Computed values

Crystal	Space group	Theory	Theoretical band gap [eV]	experimental value
rutile tantalum(IV) oxide	P42/mnm	HSEsol	0.00	TaO2 (P42/mnm): band gap 0.3 eV (film, spectroscopic ellipsometry)